DFT results

According to r2SCAN+rVV10, Sn$_{3}$O$_{4}$ (P2$_{1}$/c, No. 14) has a volume of 16.1 Å³/atom.

According to r²SCAN, Li$_{2}$MnN$_{2}$ (P$\bar{3}$m1, No. 164) has a density of 3.91 g/cm³ and an energy above competing phases of -9 meV/atom.

At the r2SCAN+U level, V$_{7}$O$_{12}$ (P$\bar{1}$, No. 2) shows a largest atomic moment of 1.50 μB, a magnetisation of 0.65 T and a lead of parallel spins over the best other order of 7.2 meV per magnetic atom.

At the r²SCAN level, La$_{2}$InSn$_{2}$ (Immm, No. 71) shows a volume of 30.4 Å³/atom.

According to HSE, PbF$_{2}$ (P$\bar{6}$2m, No. 189) has a volume of 15.8 Å³/atom. As measured, PbF2 (Fm-3m) has a volume of 18.02 Å³/atom (diffraction).

According to TASK, Li$_{2}$Ag$_{4}$O$_{3}$ (C2/m, No. 12) has a theoretical excess of the least direct gap over the band gap in TASK of 0.05 eV.

At the evGW0 from PBE level, RbInH2 (Cmcm) shows a least direct gap by evGW0 of 1.98 eV.

At the PBEsol, harmonic level, Ra$_{2}$SnO$_{4}$ (I4/mmm, No. 139) shows a lowest optical phonon at Γ (negative if imaginary) by PBEsol of 70 cm⁻¹, a highest phonon at Γ without the LO shift by PBEsol of 550 cm⁻¹, a lowest phonon among the waves that double the cell (negative if imaginary) by PBEsol of 37 cm⁻¹, a most imaginary phonon (negative, or 0 if there is none) by PBEsol of 0 cm⁻¹, a top of the phonon spectrum by PBEsol of 657 cm⁻¹ and a mean phonon frequency by PBEsol of 244 cm⁻¹.

According to r²SCAN, Fe5RhSi2 (P-4m2) has a net magnetic moment of 1.48 μB/atom.

At the HSE level, BaMgI$_{4}$ (P4/nbm, No. 125) shows a theoretical least direct gap of 4.49 eV.

At the r²SCAN level, RbHgF$_{4}$ (I4$_{1}$/a, No. 88) shows a largest atomic moment of 0.33 μB, a magnetisation of 0.00 T and a lead of parallel spins over the best other order of -2.5 meV per magnetic atom.

At the r²SCAN level, Gd$_{4}$Sb$_{3}$ (I$\bar{4}$3d, No. 220) shows a net magnetic moment of 4.43 μB/atom.

According to r2SCAN+U, CuMnCrO$_{4}$ (Imma, No. 74) has a volume of 10.3 Å³/atom.

According to HSE06 with spin-orbit coupling, Au$_{2}$P$_{5}$ (C2/m, No. 12) has a theoretical band gap of 0.41 eV.

At the HSE level, Rb$_{2}$AgCuF$_{6}$ (Fm$\bar{3}$m, No. 225) shows a net magnetic moment of 0.00 μB/atom.

At the r2SCANh level, hexagonal Mg$_{3}$BN$_{3}$ shows a formation energy of -1.04 eV/atom.